| Crystal | Space group | Case | Functional | Atomic volume [Å³/atom] | expt. |
|---|---|---|---|---|---|
| ZnTe | P6422 | - | r²SCAN+rVV10 | 25.5 | ZnTe (F-43m): volume = 28.22 Å³/atom (diffraction) |
| IrB | P6₃/mmc | no spin | r2SCAN | 10.8 | - |
| TlNa₅Se₄ | C2 | - | r2SCAN | 28.0 | - |
| VTaC₂ | P6₃/mmc | - | r2SCAN | 10.1 | - |
| HfMgF₆ | P4/mmm | - | PBE0 | 16.2 | - |
| MnNa₃F₆ | P2₁/c | - | r²SCAN+U+rVV10 | 12.2 | volume = 12.55 Å³/atom (diffraction) |
| SnSrBaS₄ | Ama2 | - | PBE | 29.6 | - |
| PtSeS | P3m1 | - | r2SCAN | 21.6 | - |